DFT results

Formula; Case; Functional; Remark; Highest zone-center phonon [cm-1]; experiment
beta-SiC; biaxially strained by +2% in the (001) plane; PET-OMat-S (machine-learned potential); without LO-TO splitting; 754; unstrained SiC (3C (zinc blende), F-43m): highest zone-centre phonon = 797.5 cm⁻¹ (292 K, FTIR reflectance)